Calculated properties

compound & space group & system & theory & remark & result & experiment \\
\hline
RbMg$_{4}$SbBi$_{2}$ & #123 & at the lattice parameters of CsMg$_{4}$SbBi$_{2}$ & HISS & - & computed lowest direct bandgap 1.618 eV & - \\
TiHfNi & #69 & - & PBEsol & - & intrinsic resistivity at 300 K 103.4 μΩ cm & - \\
KBC & P63/mmc & - & TM & - & onset energy of strong light absorption (abs. coeff. 10/μm) 1.125 eV; R at 589 nm 27.08 %; optical constant n at 589 nm 2.149; extinction coefficient κ (λ = 589 nm) 1.368; optical constant n at 193 nm 1.935; extinction coefficient κ (λ = 193 nm) 0.964 & - \\
Ni2SnIn & P4/mmm & - & HSE06 & - & elastic constant C$_{13}$ 108.2 GPa; elastic constant C$_{33}$ 180.9 GPa; elastic constant C$_{44}$ 45.75 GPa; Poisson's ratio (Voigt–Reuss–Hill average) 0.359; longitudinal wave velocity of the polycrystalline aggregate 4.396 km s⁻¹; aggregate shear-wave velocity V$_{S}$ 2.063 km s⁻¹ & - \\
Ba2N2F & C2/c & -1% biaxial strain in the (001) plane & rev-vdW-DF2 & - & D(E) averaged from about 0.2 eV below to about 0.2 eV above E$_{F}$ 0.358 states/eV per atom & - \\
fluorite-type CoSi2 & Fm-3m & +2% biaxial strain in the (111) plane, other dimensions held & r²SCAN & - & D(E) averaged from about 0.2 eV below to about 0.2 eV above E$_{F}$ 0.340 states/eV per atom; average Fermi velocity 7.548 10⁵ m/s; polarization-averaged intraband plasma energy 6.376 eV; in-plane Drude plasma frequency 6.358 eV; Drude ħω_p (c-axis component) 6.411 eV; bulk resistivity × MFP, directional mean 9.550 10⁻¹⁶ Ω m² & unstrained CoSi2 (Fm-3m): plasma energy = 5.8 eV (optical) \\
monoclinic ordered In$_{0.25}$Al$_{0.25}$Ga$_{0.5}$Te$_{0.25}$Se$_{0.75}$ & Cm, no. 8 & - & r²SCAN+D3(BJ) & - & average bond length from Ga to its 4 closest atoms 2.528 Å; average bond length from Al to its 4 closest atoms 2.488 Å & - \\
monoclinic HfO2 & P21/c & - & PET-OMat-S (machine-learned potential) & - & average volume per atom 11.7 A^3/atom & volume = 11.53 Å³/atom (diffraction) \\
TaRh & #123 & at the lattice parameters of TaPt & r²SCAN & - & D(E) averaged from about 0.2 eV below to about 0.2 eV above E$_{F}$ 0.797 states/eV per atom; average Fermi velocity 6.453 10⁵ m/s & - \\
Ruddlesden-Popper Sr$_{3}$Fe$_{2}$O$_{6}$ & - & - & MS0 & not the ground state & net magnetic moment μ 0.57 μ_B/atom & - \\
LaNiZnGa & R3m & - & PET-OMat-S (machine-learned potential) & - & average volume per atom 20.0 A^3/atom & - \\
AgGaSe$_{2}$ & #166 & at the lattice parameters of AgAlSe$_{2}$ & r²SCAN & - & computed band gap E$_{g}$ 0.43 eV & unstrained AgGaSe2 (chalcopyrite, I-42d): band gap = 1.8 eV (298 K, direct) \\
AsBi$_{3}$P$_{2}$ & #8 & - & r²SCAN+D3(BJ) & - & heat of formation 0.10 eV atom⁻¹ & - \\
MoN & R3m & on the lattice of TiN & HSE06 & - & D(E) averaged from about 0.2 eV below to about 0.2 eV above E$_{F}$ 0.322 states/eV per atom; average Fermi velocity 6.873 10⁵ m/s & - \\
CdSiN$_{2}$ & #122 & biaxially strained by +1.2% in the (001) plane & HSE06 & - & average volume per atom 11.8 A^3/atom & - \\
AlYGaSn & Pmmm & - & MACE-MPA-0 (machine-learned potential) & - & average volume per atom 21.8 A^3/atom & - \\
HgF$_{2}$ & #62 & - & PBEsol & - & lowest optical phonon frequency at Γ (imaginary shown as negative) 35.39 cm⁻¹ & - \\
AgHg$_{2}$GaTe$_{4}$ & #121 & biaxially strained by +1.2% in the (001) plane & BEEF-vdW & - & strain energy per atom 0.960 meV atom⁻¹; average in-plane normal stress (+ tensile, − compressive) 0.374 GPa & - \\
CoZnSb & #216 & - & HISS & - & D(E) averaged from about 0.2 eV below to about 0.2 eV above E$_{F}$ 0.450 states/eV per atom; average Fermi velocity 8.813 10⁵ m/s & - \\
In$_{2}$Al$_{3}$N$_{5}$ & #160 & +2% (0001) biaxial strain, out-of-plane dimension fixed & vdW-DF-cx & - & computed band gap E$_{g}$ 0.94 eV & - \\
Mn2Ge & P63/mmc & -1% biaxial strain in the (0001) plane & r²SCAN+SOC & - & net magnetic moment μ 2.12 μ_B/atom & - \\
Ti$_{4}$NbCo & #123 & - & r²SCAN & - & D(E) averaged from about 0.2 eV below to about 0.2 eV above E$_{F}$ 1.048 states/eV per atom; spin polarization near E$_{F}$ 1.99 %; maximum local spin moment 1.187 μ_B & - \\
Ruddlesden–Popper Sr3Ti2O7 & I4/mmm & +1.5% shear strain between [100] and [001] & GW (G₀W₀@r²SCAN) & - & computed band gap E$_{g}$ 3.73 eV & unstrained Sr3Ti2O7 (I4/mmm): band gap = 3.22 eV (powder, photoelectrochemical photocurrent spectrum) \\
KNaMg$_{2}$Bi$_{2}$ & #99 & - & r²SCAN & - & average volume per atom 31.4 A^3/atom & - \\
BaSrSnTe3 & C2/m & - & PBEsol & - & average bond length from Ba to its 6 closest atoms 3.413 Å; average bond length from Sr to its 6 closest atoms 3.323 Å & - \\
TaNb3N4 & Cm & - & r²SCAN+rVV10 & - & heat of formation -1.38 eV atom⁻¹ & - \\
CsCaH$_{2}$F & #123 & - & HSE06 & - & computed band gap E$_{g}$ 4.21 eV & - \\
ZrSn$_{2}$S$_{6}$ & #148 & - & r²SCAN+D3(BJ) & without LO-TO splitting & top zone-centre optical mode 335 cm⁻¹ & - \\
RbAsCl$_{3}$F & #1 & - & HSE06 & - & computed band gap E$_{g}$ 4.68 eV & - \\
MgAg$_{2}$GeS$_{4}$ & #121 & - & HSE06 & - & lowest optical phonon frequency at Γ (imaginary shown as negative) 54.63 cm⁻¹ & - \\
PbGe$_{4}$SeTe$_{4}$ & #139 & - & HISS & - & computed band gap E$_{g}$ 0.70 eV & - \\
MgMoAu$_{2}$ & #123 & - & LDA & - & average volume per atom 15.9 A^3/atom & - \\